Relaxed structures from a DFT study of interstitial Ta in ZrSiO4 (I41/amd)

They can include metastable forms and reference structures, such as a clean host or a free molecule. Learned potentials proposed many of the starting structures, and made any amorphous part.

A periodic cell (O64Si16TaZr16, charge +1), relaxed in HSE06 with forces of up to 0.21 eV/Å left:
97
Lattice="6.6226 -6.6226 5.988 6.6226 6.6226 5.988 -6.6226 -6.6226 5.988" pbc="T T T"
Ta 1.658 0.164 1.512
O -1.277 -1.772 2.686
O 1.171 -1.578 2.656
Si -0.063 -1.658 3.743
Zr 3.351 1.618 3.696
O 3.324 -2.899 4.2
O 3.373 -0.459 4.168
O 0.058 -2.868 4.804
O -0.065 -0.415 4.792
Zr 0.052 -4.979 5.191
Si 3.319 -1.668 5.256
O -2.027 -4.788 5.496
O 4.487 -4.962 5.633
O 2.07 1.606 5.576
O 4.511 1.641 5.639
O 2.087 -4.986 5.659
O -4.499 -5.101 5.933
O 4.528 -1.663 6.335
O 2.089 -1.644 6.312
Si 3.293 -4.977 6.743
Si -3.043 -4.875 6.7
Zr -0.006 -1.668 6.731
Zr 6.619 -1.645 6.732
Si 3.271 1.63 6.681
Zr 6.5 4.91 6.666
O -0.001 -6.182 7.133
O 6.485 -3.739 7.13
O 6.629 0.414 7.136
O 6.666 2.837 7.116
O -0.009 -3.754 7.151
O 6.136 -6.182 7.306
O -2.823 -6.192 7.635
O 3.298 -6.185 7.825
O 3.301 -3.756 7.81
O -3.193 -3.747 7.826
O 3.285 0.428 7.781
O 3.252 2.842 7.769
Zr 3.288 -8.285 8.214
Si -0.001 -4.975 8.218
Zr 3.302 -1.669 8.232
Si 6.644 1.636 8.195
Zr -3.199 -8.335 8.301
Si 6.333 -4.868 8.255
O -1.229 -1.656 8.634
O 7.819 -1.684 8.635
O -1.14 -8.321 8.66
O 1.25 -8.273 8.656
O 5.388 -1.691 8.675
O 1.208 -1.638 8.65
O 7.777 -5.086 9.043
O 5.41 1.647 9.23
O -1.193 -4.96 9.328
O 1.206 -4.985 9.301
O 7.836 1.627 9.301
O 5.312 -4.794 9.457
Zr 3.354 1.656 9.629
Si 0.054 -8.306 9.745
Si -0.018 -1.659 9.71
Si 6.619 -1.682 9.734
Zr 9.926 1.635 9.733
Zr 3.238 -4.98 9.771
O 3.233 -9.531 10.143
O 9.868 -2.905 10.128
O 9.907 -0.464 10.14
O 3.315 -7.078 10.155
O 3.232 -2.867 10.158
O 3.363 -0.414 10.172
O 0.048 -9.525 10.815
O 0.015 -7.085 10.81
O -0.022 -2.891 10.766
O 6.688 -2.909 10.802
O 6.604 -0.455 10.795
O -0.06 -0.45 10.803
Si 3.301 -8.306 11.216
Zr -0.014 -4.985 11.213
Si 3.358 -1.657 11.221
Si 9.869 -1.69 11.201
Zr -0.068 -11.61 11.251
Zr 6.565 -4.966 11.314
O 2.08 -4.997 11.649
O 4.508 -4.975 11.718
O 2.1 -8.312 12.312
O 4.531 -8.314 12.276
O 4.577 -1.785 12.27
O 8.673 -1.653 12.291
O 11.065 -1.704 12.286
O 2.129 -1.569 12.314
Zr 6.631 -1.661 12.733
Si 3.274 -4.989 12.754
O 6.633 -6.192 13.168
O 6.667 -3.778 13.177
O 3.29 -6.213 13.812
O 3.248 -3.79 13.835
Zr 3.301 -8.275 14.219
Si 6.649 -4.989 14.264
O 5.41 -4.976 15.312
O 7.847 -5.01 15.372

A periodic cell (O64Si16TaZr16, net moment 1 μB), relaxed in HSE06 with forces of up to 0.17 eV/Å left:
97
Lattice="6.6226 -6.6226 5.988 6.6226 6.6226 5.988 -6.6226 -6.6226 5.988" pbc="T T T"
Ta 1.652 0.207 1.504
O -1.271 -1.773 2.696
O 1.179 -1.593 2.677
Si -0.051 -1.661 3.749
Zr 3.309 1.594 3.67
O 3.316 -2.906 4.197
O 3.38 -0.465 4.17
O 0.053 -2.869 4.818
O -0.068 -0.419 4.797
Zr 0.058 -4.979 5.194
Si 3.319 -1.674 5.249
O -2.002 -4.791 5.516
O 4.497 -4.962 5.634
O 2.07 1.599 5.598
O 2.093 -4.991 5.658
O 4.517 1.63 5.653
O -4.449 -5.008 5.821
O 4.525 -1.669 6.333
O 2.089 -1.643 6.309
Si 3.303 -4.98 6.739
Si -3.06 -4.861 6.693
Zr -0.007 -1.668 6.733
Zr 6.619 -1.652 6.723
Si 3.278 1.627 6.692
Zr 6.526 4.915 6.691
O 0.003 -6.184 7.135
O 6.488 -3.731 7.132
O 6.628 0.406 7.143
O 6.665 2.828 7.121
O -0.001 -3.754 7.159
O 6.129 -6.182 7.321
O -2.824 -6.185 7.628
O 3.293 -6.186 7.824
O 3.294 -3.756 7.802
O -3.191 -3.732 7.823
O 3.287 0.424 7.791
O 3.253 2.842 7.778
Zr 3.296 -8.29 8.212
Si -0.009 -4.979 8.222
Zr 3.303 -1.669 8.23
Si 6.641 1.63 8.201
Zr -3.227 -8.329 8.276
Si 6.353 -4.859 8.263
O -1.227 -1.663 8.634
O 7.818 -1.682 8.637
O -1.147 -8.322 8.653
O 1.249 -8.278 8.657
O 5.388 -1.688 8.672
O 1.208 -1.64 8.653
O 7.733 -5 9.147
O 5.409 1.645 9.24
O -1.201 -4.962 9.327
O 1.201 -4.99 9.302
O 7.839 1.623 9.301
O 5.292 -4.794 9.439
Si 0.045 -8.313 9.74
Si -0.019 -1.668 9.716
Si 6.617 -1.678 9.732
Zr 9.943 1.638 9.733
Zr 3.341 1.656 9.661
Zr 3.235 -4.979 9.768
O 3.249 -9.519 10.139
O 3.239 -2.869 10.145
O 9.869 -2.906 10.13
O 9.91 -0.467 10.145
O 3.314 -7.075 10.156
O 3.364 -0.419 10.166
O 0.048 -9.527 10.814
O 0.011 -7.089 10.806
O -0.016 -2.899 10.768
O 6.671 -2.896 10.808
O -0.069 -0.457 10.799
O 6.605 -0.451 10.793
Si 3.303 -8.301 11.217
Zr -0.03 -4.982 11.215
Si 3.347 -1.661 11.215
Si 9.877 -1.695 11.206
Zr -0.023 -11.636 11.278
Zr 6.579 -4.965 11.284
O 2.078 -5 11.648
O 4.509 -4.978 11.708
O 2.1 -8.307 12.31
O 4.531 -8.31 12.278
O 4.569 -1.778 12.263
O 8.673 -1.658 12.291
O 11.07 -1.704 12.294
O 2.119 -1.587 12.29
Si 3.277 -4.994 12.747
Zr 6.624 -1.665 12.734
O 6.631 -6.197 13.158
O 6.665 -3.779 13.17
O 3.291 -6.218 13.807
O 3.252 -3.797 13.829
Zr 3.301 -8.278 14.228
Si 6.642 -4.993 14.255
O 5.405 -4.99 15.299
O 7.848 -5.019 15.351

A periodic cell (O64Si16TaZr16, charge -1), relaxed in HSE06 with forces of up to 0.30 eV/Å left:
97
Lattice="6.6226 -6.6226 5.988 6.6226 6.6226 5.988 -6.6226 -6.6226 5.988" pbc="T T T"
Ta 1.736 0.219 1.628
O -1.261 -1.742 2.681
O 1.181 -1.613 2.705
Zr 3.194 1.498 3.439
Si -0.057 -1.669 3.76
O 3.321 -2.941 4.234
O 3.491 -0.501 4.214
O 0.022 -2.881 4.822
O -0.069 -0.441 4.816
Zr 0.012 -4.978 5.21
Si 3.344 -1.695 5.269
O -2.062 -4.824 5.503
O 4.494 -4.971 5.646
O 2.067 1.586 5.622
O 2.075 -4.997 5.654
O -4.503 -5.062 5.774
O 4.601 1.654 5.786
O 2.096 -1.649 6.311
O 4.539 -1.709 6.368
Si 3.28 -4.986 6.735
Si -3.139 -4.853 6.704
Zr -0.007 -1.662 6.74
Zr 6.632 -1.637 6.74
Si 3.283 1.625 6.689
Zr 6.529 4.908 6.695
O 0.01 -6.178 7.127
O 6.502 -3.729 7.128
O 6.681 2.864 7.149
O -0.014 -3.752 7.159
O 6.654 0.413 7.162
O 6.204 -6.184 7.254
O -2.753 -6.234 7.549
O -2.995 -3.623 7.718
O 3.288 -6.203 7.803
O 3.26 -3.761 7.794
O 3.275 0.42 7.804
O 3.232 2.84 7.793
Zr 3.291 -8.302 8.209
Si -0.03 -4.979 8.227
Si 6.355 -4.873 8.246
Zr 3.306 -1.672 8.236
Si 6.636 1.644 8.207
Zr -3.216 -8.322 8.305
O -1.12 -8.308 8.64
O 7.817 -1.679 8.633
O 1.262 -8.269 8.661
O 5.393 -1.683 8.679
O -1.205 -1.608 8.652
O 1.217 -1.634 8.661
O 5.399 1.651 9.239
O 7.604 -5.052 9.286
O -1.2 -4.99 9.339
O 1.198 -4.981 9.287
O 7.822 1.632 9.316
O 5.237 -4.82 9.375
Si 0.053 -8.288 9.735
Si 6.622 -1.677 9.733
Si 0.001 -1.638 9.729
Zr 3.327 1.641 9.669
Zr 9.912 1.635 9.729
Zr 3.217 -4.982 9.767
O 3.265 -9.513 10.147
O 3.299 -7.075 10.143
O 3.231 -2.875 10.143
O 9.833 -2.888 10.084
O 9.924 -0.453 10.164
O 3.363 -0.439 10.162
O 0.036 -9.514 10.8
O 0.028 -7.088 10.822
O -0.011 -2.867 10.784
O 6.662 -2.894 10.804
O -0.022 -0.431 10.826
O 6.61 -0.45 10.792
Zr -0.057 -11.58 11.228
Si 3.313 -8.288 11.219
Zr -0.073 -4.979 11.207
Si 3.341 -1.673 11.222
Si 9.876 -1.717 11.188
Zr 6.595 -4.977 11.267
O 2.065 -4.994 11.65
O 4.501 -4.979 11.696
O 4.574 -1.809 12.248
O 2.105 -8.314 12.305
O 4.553 -8.232 12.259
O 8.683 -1.67 12.29
O 11.086 -1.732 12.275
O 2.106 -1.588 12.286
Si 3.27 -4.991 12.742
Zr 6.618 -1.663 12.726
O 6.623 -6.19 13.164
O 6.656 -3.763 13.168
O 3.286 -6.211 13.81
O 3.243 -3.806 13.836
Zr 3.321 -8.279 14.234
Si 6.632 -4.977 14.24
O 5.407 -4.969 15.307
O 7.826 -4.994 15.345

A periodic cell (O64Si16TaZr16, charge -2, net moment 1 μB), relaxed in HSE06 with forces of up to 0.34 eV/Å left:
97
Lattice="6.6226 -6.6226 5.988 6.6226 6.6226 5.988 -6.6226 -6.6226 5.988" pbc="T T T"
Ta 1.675 0.166 1.622
O -1.189 -1.706 2.63
O 1.252 -1.774 2.74
Zr 3.351 1.555 3.6
Si -0.019 -1.712 3.746
O 3.36 -2.933 4.238
O 3.306 -0.496 4.25
O -0.031 -2.902 4.84
O -0.032 -0.459 4.78
Zr -0.053 -5.003 5.237
Si 3.307 -1.712 5.295
O -2.127 -4.992 5.592
O 4.5 -4.982 5.641
O 2.053 1.602 5.614
O 2.055 -4.984 5.681
O 4.525 1.619 5.655
O 2.069 -1.714 6.337
O 4.514 -1.657 6.371
Si -3.504 -4.888 6.542
Si 3.299 -4.963 6.724
Zr -0.019 -1.687 6.734
Zr 6.619 -1.649 6.711
Si 3.275 1.624 6.677
Zr 6.553 4.927 6.686
O 6.63 2.824 7.131
O 0.01 -6.217 7.172
O -0.032 -3.777 7.154
O 6.461 -3.682 7.19
O 6.627 0.409 7.157
O 6.147 -6.176 7.31
O 3.272 2.86 7.743
O 3.288 -6.167 7.82
O -3.222 -3.753 7.75
O 3.296 -3.745 7.817
O 3.281 0.418 7.766
O -2.78 -6.33 7.967
Zr 3.348 -8.245 8.188
Si -0.015 -4.989 8.228
Si 6.642 1.633 8.225
Zr -3.176 -8.362 8.347
Si 6.369 -4.861 8.261
Zr 3.296 -1.644 8.264
O -1.228 -1.672 8.644
O 1.193 -1.656 8.649
O 7.814 -1.692 8.623
O -1.097 -8.384 8.655
O 1.296 -8.313 8.687
O 5.378 -1.652 8.702
O 7.714 -5.031 9.203
O 1.21 -4.977 9.294
O 5.413 1.644 9.275
O 7.832 1.63 9.321
O -1.169 -4.916 9.358
O 5.292 -4.813 9.43
Zr 3.311 1.747 9.646
Si -0.019 -1.666 9.723
Si 6.624 -1.678 9.731
Si 0.077 -8.328 9.755
Zr 3.236 -4.936 9.768
Zr 9.959 1.605 9.758
O 3.534 -9.362 10.005
O 9.897 -2.922 10.108
O 9.893 -0.49 10.13
O 3.314 -6.994 10.165
O 3.242 -2.832 10.183
O 3.282 -0.399 10.158
O 0.013 -7.07 10.787
O 0.008 -2.896 10.776
O 6.671 -2.902 10.798
O -0.039 -0.467 10.81
O 6.634 -0.466 10.806
O -0.006 -9.499 10.852
Si 3.343 -8.256 11.184
Zr -0.029 -4.975 11.23
Si 9.885 -1.716 11.185
Si 3.334 -1.601 11.25
O 2.204 -10.885 11.271
Zr 6.593 -4.991 11.263
Zr 0.197 -11.656 11.38
O 2.074 -4.965 11.659
O 4.506 -4.979 11.702
O 2.107 -8.288 12.245
O 4.535 -8.27 12.286
O 4.585 -1.724 12.266
O 8.686 -1.679 12.279
O 11.087 -1.701 12.266
O 2.136 -1.629 12.367
Zr 6.636 -1.689 12.735
Si 3.281 -5.009 12.755
O 6.594 -6.222 13.112
O 6.644 -3.8 13.14
O 3.249 -6.253 13.783
O 3.29 -3.816 13.836
Zr 3.298 -8.338 14.197
Si 6.586 -5.024 14.226
O 5.33 -5.032 15.212
O 7.819 -5.079 15.253

A periodic cell (O64Si16TaZr16, charge -3), relaxed in HSE06 with forces of up to 0.24 eV/Å left:
97
Lattice="6.6226 -6.6226 5.988 6.6226 6.6226 5.988 -6.6226 -6.6226 5.988" pbc="T T T"
Ta 1.68 0.173 1.605
O -1.177 -1.702 2.62
O 1.268 -1.762 2.762
Zr 3.294 1.532 3.49
Si -0.015 -1.709 3.744
O 3.365 -2.933 4.245
O 3.338 -0.495 4.243
O -0.038 -2.903 4.837
O -0.04 -0.467 4.791
Zr -0.071 -5.004 5.239
Si 3.312 -1.704 5.293
O -2.147 -5 5.585
O 4.494 -5.003 5.637
O 2.06 1.598 5.619
O 2.044 -4.984 5.686
O 4.554 1.629 5.701
O 2.067 -1.708 6.327
O 4.51 -1.644 6.378
Si -3.543 -4.87 6.556
Si 3.298 -4.967 6.718
Zr -0.022 -1.686 6.733
Zr 6.616 -1.651 6.709
Si 3.279 1.624 6.68
Zr 6.566 4.945 6.674
O 6.645 2.839 7.136
O 0.009 -6.221 7.171
O -0.041 -3.781 7.153
O 6.397 -3.652 7.224
O 6.638 0.414 7.162
O 6.147 -6.191 7.319
O -3.142 -3.702 7.713
O 3.283 -6.172 7.815
O 3.29 -3.747 7.812
O 3.273 0.419 7.774
O 3.262 2.857 7.757
O -2.764 -6.368 7.902
Zr 3.352 -8.249 8.187
Si -0.029 -4.994 8.23
Si 6.647 1.641 8.224
Zr -3.18 -8.361 8.341
Si 6.384 -4.861 8.264
Zr 3.296 -1.641 8.264
O -1.227 -1.674 8.632
O 1.192 -1.662 8.649
O 7.811 -1.699 8.625
O -1.094 -8.397 8.656
O 1.299 -8.313 8.69
O 5.372 -1.634 8.711
O 1.205 -4.974 9.284
O 7.677 -5.044 9.268
O 5.411 1.648 9.268
O 7.829 1.633 9.328
O -1.185 -4.934 9.354
O 5.283 -4.832 9.424
Si -0.026 -1.672 9.717
Si 6.621 -1.678 9.732
Zr 3.309 1.746 9.668
Si 0.078 -8.331 9.762
Zr 3.234 -4.934 9.765
Zr 9.973 1.603 9.763
O 3.562 -9.349 9.996
O 9.884 -2.929 10.096
O 9.893 -0.497 10.133
O 3.29 -0.416 10.145
O 3.306 -6.991 10.158
O 3.24 -2.837 10.179
O 0.012 -7.062 10.781
O 0.007 -2.903 10.768
O 6.664 -2.901 10.8
O -0.083 -0.481 10.799
O 6.638 -0.466 10.806
O 0 -9.486 10.87
Si 3.344 -8.251 11.18
Zr -0.048 -4.977 11.224
Si 9.884 -1.731 11.179
O 2.227 -10.786 11.286
Zr 6.6 -4.997 11.267
Si 3.33 -1.605 11.251
Zr 0.318 -11.703 11.483
O 2.071 -4.964 11.654
O 4.506 -4.977 11.708
O 2.111 -8.264 12.247
O 4.542 -8.24 12.272
O 4.591 -1.745 12.254
O 8.686 -1.686 12.277
O 11.087 -1.72 12.264
O 2.138 -1.665 12.371
Zr 6.633 -1.695 12.738
Si 3.275 -5.004 12.755
O 6.614 -6.224 13.122
O 6.671 -3.8 13.151
O 3.235 -6.248 13.781
O 3.272 -3.811 13.834
Zr 3.3 -8.332 14.19
Si 6.596 -5.025 14.24
O 5.302 -5.025 15.162
O 7.819 -5.087 15.284

A periodic cell (O64Si16TaZr16, charge -4, net moment 1 μB), relaxed in HSE06 with forces of up to 0.19 eV/Å left:
97
Lattice="6.6226 -6.6226 5.988 6.6226 6.6226 5.988 -6.6226 -6.6226 5.988" pbc="T T T"
O 0.364 0.255 0.978
O 1.194 -1.717 2.623
O -1.269 -1.845 2.799
Zr 3.271 1.668 3.741
Si 0.035 -1.741 3.761
O 3.1 -2.779 4.045
O 3.296 -0.402 4.144
O 0.074 -2.975 4.825
O 0.083 -0.553 4.863
Zr 0.088 -5.101 5.241
Si 3.275 -1.642 5.191
O 4.474 -4.329 5.339
O 2.218 -5.085 5.635
O -4.486 -4.959 5.629
O -2.049 -4.989 5.681
O 2.127 1.591 5.67
O 4.554 1.646 5.669
O 4.521 -1.661 6.227
O 2.101 -1.635 6.298
Zr 6.744 4.88 6.628
Si -3.3 -4.975 6.722
Si 3.604 -4.938 6.65
Zr 0.015 -1.715 6.71
Zr 6.612 -1.684 6.747
Si 3.336 1.617 6.74
O 0.055 -3.817 7.147
O 6.755 -3.713 7.142
O 6.666 0.402 7.138
O 0.015 -6.231 7.158
O 6.659 2.803 7.156
O 3.202 -3.693 7.712
Ta 5.072 -6.48 7.824
O -3.303 -6.202 7.786
O -3.301 -3.768 7.823
O 3.331 0.397 7.798
O 3.3 2.815 7.824
O 2.956 -6.251 7.936
Zr -3.335 -8.28 8.199
Si 0.027 -5.013 8.242
Zr 3.331 -1.692 8.188
Si 6.629 1.594 8.231
Zr 3.201 -8.338 8.355
Si 6.377 -4.645 8.466
O -1.234 -1.752 8.617
O 1.206 -1.686 8.608
O 5.405 -1.476 8.574
O -1.298 -8.328 8.712
O 1.118 -8.337 8.672
O 7.81 -1.789 8.708
O -1.228 -5.01 9.279
O 7.844 -4.864 9.333
O 5.417 1.617 9.304
O 7.847 1.573 9.305
O 1.199 -4.999 9.352
Zr 3.448 -4.969 9.569
O 5.711 -3.587 9.573
Si -0.01 -1.723 9.669
Zr 3.298 1.619 9.745
Zr 9.96 1.71 9.706
Si -0.067 -8.342 9.762
Si 6.536 -1.945 9.762
O 3.273 -2.85 10.085
O 3.232 -9.557 10.226
O 3.246 -7.114 10.237
O 9.989 -2.858 10.219
O 3.335 -0.44 10.167
O 9.986 -0.437 10.151
O 0.016 -2.941 10.743
O -0.022 -0.51 10.714
O 0.046 -9.534 10.825
O -0.025 -7.101 10.804
O 6.528 -0.57 10.779
O 7.104 -2.822 11.097
Zr 0.05 -5.021 11.212
Zr 6.646 -4.949 11.193
Si 3.379 -1.688 11.188
Si 3.289 -8.324 11.278
Si 9.979 -1.612 11.275
Zr -0.098 -11.676 11.372
O 4.554 -4.986 11.606
O 2.079 -4.974 11.69
O 4.533 -8.359 12.306
O 2.19 -1.736 12.274
O 4.591 -1.74 12.263
O 11.233 -1.618 12.331
O 2.096 -8.291 12.375
O 8.812 -1.594 12.388
Si 3.337 -5.005 12.682
Zr 6.688 -1.706 12.744
O 6.636 -6.248 13.128
O 6.582 -3.805 13.22
O 3.34 -6.23 13.755
O 3.351 -3.788 13.773
Si 6.636 -5.061 14.236
Zr 3.272 -8.295 14.259
O 5.405 -5.12 15.269
O 7.868 -5.05 15.279

A periodic cell (O64Si16TaZr16, charge -5), relaxed in HSE06 with forces of up to 0.14 eV/Å left:
97
Lattice="6.6226 -6.6226 5.988 6.6226 6.6226 5.988 -6.6226 -6.6226 5.988" pbc="T T T"
Ta 1.645 0.065 1.491
O -1.195 -1.685 2.626
O 1.274 -1.821 2.716
Zr 3.076 1.521 3.473
Si 0.011 -1.631 3.706
O 3.358 -2.945 4.256
O 3.376 -0.506 4.266
O -0.027 -2.855 4.806
O 0.013 -0.444 4.822
Zr -0.073 -4.953 5.239
Si 3.332 -1.716 5.301
O -2.154 -4.986 5.582
O 4.489 -4.985 5.606
O 2.05 -4.97 5.696
O 2.09 1.533 5.685
O 4.609 1.604 5.777
O 2.091 -1.722 6.337
O 4.526 -1.678 6.388
Si -3.57 -4.912 6.55
Zr 6.498 4.916 6.582
Si 3.322 -4.98 6.712
Zr -0.013 -1.663 6.693
Si 3.32 1.595 6.712
Zr 6.622 -1.733 6.757
O 6.124 -6.348 7.051
O -0.051 -3.771 7.147
O 6.625 2.809 7.118
O 0.007 -6.196 7.168
O 6.668 0.374 7.185
O 6.495 -3.712 7.271
O -3.2 -3.714 7.692
O 3.29 -6.196 7.792
O 3.347 -3.77 7.812
O 3.306 0.396 7.813
O 3.261 2.84 7.778
O -2.832 -6.34 7.904
Zr 3.351 -8.265 8.187
Si -0.025 -4.98 8.249
Si 6.641 1.625 8.213
Zr 3.309 -1.663 8.267
Zr -3.202 -8.329 8.376
Si 6.869 -4.906 8.417
O -1.23 -1.681 8.571
O 1.206 -1.724 8.621
O -1.102 -8.37 8.679
O 1.296 -8.328 8.707
O 7.81 -1.653 8.692
O 5.381 -1.625 8.696
O 1.247 -4.97 9.264
O 5.407 1.658 9.267
O 7.828 1.657 9.32
O -1.192 -4.986 9.354
O 5.449 -4.981 9.38
Zr 3.37 -4.953 9.721
O 7.73 -4.176 9.657
Si -0.034 -1.718 9.656
Zr 9.963 1.61 9.746
Zr 3.291 1.734 9.69
Si 0.076 -8.347 9.78
Si 6.586 -1.641 9.769
O 3.544 -9.364 10.001
O 9.955 -2.896 10.08
O 9.883 -0.471 10.143
O 3.28 -0.444 10.14
O 3.301 -7.007 10.154
O 3.321 -2.856 10.156
O -0.059 -2.946 10.702
O -0.077 -0.507 10.69
O 0.037 -7.094 10.806
O 6.618 -0.384 10.795
O -0.035 -9.518 10.87
O 6.375 -2.741 10.949
Si 3.332 -8.264 11.181
Zr -0.045 -5.013 11.204
Si 9.842 -1.724 11.168
O 2.192 -10.802 11.296
Zr 6.629 -4.889 11.26
Si 3.285 -1.632 11.255
Zr 0.222 -11.727 11.492
O 2.091 -4.967 11.628
O 4.512 -4.966 11.683
O 2.026 -1.822 12.25
O 8.622 -1.705 12.242
O 2.108 -8.276 12.257
O 4.537 -8.247 12.254
O 4.492 -1.683 12.334
O 11.021 -1.749 12.269
Si 3.278 -4.998 12.736
Zr 6.568 -1.642 12.762
O 6.613 -6.226 13.137
O 6.658 -3.783 13.172
O 3.25 -6.248 13.765
O 3.292 -3.814 13.83
Zr 3.296 -8.356 14.194
Si 6.599 -5.027 14.238
O 5.309 -5.018 15.17
O 7.829 -5.088 15.266

A periodic cell (O64Si16TaZr16, charge +3, net moment 2 μB), relaxed in HSE06 with forces of up to 0.12 eV/Å left:
97
Lattice="6.6226 -6.6226 5.988 6.6226 6.6226 5.988 -6.6226 -6.6226 5.988" pbc="T T T"
O 1.271 -1.815 2.617
O -1.167 -2.018 2.743
Si 0.151 -1.897 3.741
Zr 3.357 1.644 3.721
O 3.305 -0.46 4.14
O 3.313 -2.895 4.168
O -0.162 -0.404 4.429
O 0.159 -2.905 4.949
Si 3.312 -1.667 5.231
Zr 0.017 -5.016 5.256
O 2.099 1.591 5.645
O 4.537 1.614 5.642
O -4.543 -5.049 5.653
O -2.088 -4.961 5.651
O 2.12 -5.021 5.663
O 4.583 -4.934 5.677
O 4.535 -1.687 6.301
O 2.08 -1.598 6.299
Si -3.311 -4.98 6.721
Si 3.336 -4.915 6.713
Zr 6.641 -1.63 6.695
Si 3.322 1.562 6.702
Zr 6.678 4.835 6.689
Zr 0.023 -1.722 6.841
O 6.784 -3.739 7.004
O 0.004 -6.197 7.143
O 6.632 2.817 7.121
O 0.017 -3.771 7.208
O 6.629 0.415 7.155
O 6.466 -6.238 7.515
O -3.319 -6.186 7.812
O 3.415 -6.161 7.814
O -3.31 -3.751 7.783
O 3.231 -3.726 7.808
O 3.356 0.388 7.801
O 3.295 2.77 7.781
Zr 3.161 -8.502 8.123
Zr -3.266 -8.29 8.231
Si -0.012 -5.004 8.24
Si 6.774 -4.747 8.211
Zr 3.339 -1.639 8.213
Si 6.64 1.623 8.236
O -1.215 -8.271 8.625
O 1.193 -8.243 8.61
O 5.43 -1.691 8.624
O 7.859 -1.681 8.638
O -1.192 -1.642 8.672
O 1.227 -1.625 8.682
Ta 5.054 -6.637 8.963
O 5.453 -4.631 9.204
O -1.214 -5 9.315
O 1.194 -5.027 9.33
O 7.893 -4.83 9.336
O 5.43 1.666 9.315
O 7.859 1.656 9.303
Si -0.013 -8.267 9.699
Si 6.64 -1.648 9.704
Zr 3.339 1.614 9.728
Zr 9.948 1.643 9.712
Zr 3.163 -4.769 9.818
Si 0.012 -1.634 9.762
O 3.232 -9.543 10.132
O 3.419 -7.107 10.123
O 9.987 -2.888 10.136
O 3.356 -0.413 10.138
O 9.966 -0.446 10.145
O 3.295 -2.796 10.16
O 0.017 -9.5 10.731
O 0.002 -7.074 10.797
O 0.032 -2.887 10.804
O 6.63 -2.842 10.819
O 6.63 -0.44 10.785
O -0.002 -0.449 10.886
Zr 0.023 -11.55 11.101
Si 3.338 -8.352 11.226
Zr -0.022 -5.009 11.233
Si 9.972 -1.67 11.203
Si 3.322 -1.587 11.238
Zr 6.677 -4.862 11.25
O 4.534 -4.956 11.596
O 2.096 -4.94 11.673
O 4.584 -8.334 12.264
O 2.121 -8.245 12.275
O 8.718 -1.71 12.255
O 11.156 -1.69 12.332
O 2.1 -1.615 12.295
O 4.538 -1.637 12.297
Si 3.349 -4.977 12.725
Zr 6.6 -1.64 12.695
O 6.62 -6.199 13.042
O 6.655 -3.761 13.125
O 3.345 -6.201 13.783
O 3.363 -3.759 13.791
Zr 3.325 -8.29 14.215
Si 6.635 -5.014 14.166
O 7.85 -5.024 15.246
O 5.431 -5.006 15.257

A periodic cell (O64Si16TaZr16, charge +1, net moment 2 μB), relaxed in HSE06 with forces of up to 0.25 eV/Å left:
97
Lattice="6.6226 -6.6226 5.988 6.6226 6.6226 5.988 -6.6226 -6.6226 5.988" pbc="T T T"
Ta 1.648 0.12 1.507
O -1.258 -1.757 2.691
O 1.198 -1.65 2.683
Si -0.041 -1.673 3.754
Zr 3.374 1.657 3.754
O 3.335 -0.444 4.147
O 3.33 -2.899 4.193
O 0.032 -2.879 4.827
O -0.045 -0.423 4.792
Zr 0.035 -4.98 5.21
Si 3.309 -1.654 5.237
O -2.049 -4.823 5.543
O 4.489 -4.97 5.625
O 2.081 1.624 5.597
O 2.083 -4.99 5.659
O 4.513 1.649 5.651
O -4.519 -5.052 5.892
O 2.085 -1.645 6.305
O 4.522 -1.645 6.316
Si 3.294 -4.977 6.736
Si -3.106 -4.858 6.724
Zr -0.006 -1.668 6.741
Zr 6.616 -1.644 6.723
Si 3.277 1.639 6.706
Zr 6.505 4.863 6.693
O -0.017 -6.181 7.138
O 6.494 -3.725 7.106
O 6.624 0.403 7.145
O 6.647 2.808 7.123
O -0.01 -3.754 7.163
O 6.208 -6.167 7.253
O -2.904 -6.176 7.7
O 3.31 -6.183 7.822
O 3.303 -3.754 7.797
O 3.285 0.431 7.794
O 3.262 2.851 7.788
O -3.201 -3.731 7.853
Zr 3.296 -8.284 8.223
Si -0.001 -4.976 8.225
Si 6.395 -4.851 8.236
Zr 3.302 -1.67 8.221
Si 6.629 1.617 8.213
Zr -3.201 -8.388 8.268
O -1.146 -8.313 8.647
O 7.822 -1.681 8.638
O -1.224 -1.642 8.648
O 1.251 -8.265 8.652
O 5.389 -1.685 8.663
O 1.211 -1.642 8.653
O 7.799 -5.037 9.085
O -1.194 -4.967 9.336
O 1.211 -4.99 9.301
O 5.401 1.639 9.257
O 7.83 1.625 9.306
O 5.335 -4.823 9.414
Si 0.048 -8.291 9.73
Si -0.009 -1.651 9.724
Si 6.616 -1.678 9.727
Zr 3.337 1.65 9.664
Zr 9.915 1.633 9.729
Zr 3.258 -4.981 9.752
O 3.257 -2.878 10.137
O 9.907 -0.456 10.145
O 3.247 -9.528 10.152
O 3.321 -7.079 10.153
O 9.885 -2.893 10.152
O 3.342 -0.423 10.17
O 0.036 -9.514 10.794
O 0.013 -7.077 10.803
O -0.026 -2.895 10.768
O 6.673 -2.905 10.795
O 6.599 -0.455 10.795
O -0.03 -0.439 10.814
Zr -0.083 -11.582 11.202
Si 3.304 -8.303 11.221
Zr 0.001 -4.986 11.219
Si 3.338 -1.672 11.21
Si 9.875 -1.671 11.217
Zr 6.582 -4.972 11.28
O 2.087 -5 11.643
O 4.518 -4.985 11.691
O 2.096 -8.307 12.309
O 4.529 -8.309 12.288
O 4.558 -1.765 12.268
O 11.069 -1.69 12.301
O 2.105 -1.641 12.29
O 8.671 -1.645 12.295
Si 3.29 -5.009 12.735
Zr 6.627 -1.661 12.723
O 6.634 -6.19 13.154
O 6.659 -3.771 13.158
O 3.294 -6.222 13.804
O 3.27 -3.818 13.826
Zr 3.304 -8.27 14.226
Si 6.643 -4.981 14.24
O 5.406 -4.971 15.297
O 7.838 -4.994 15.351
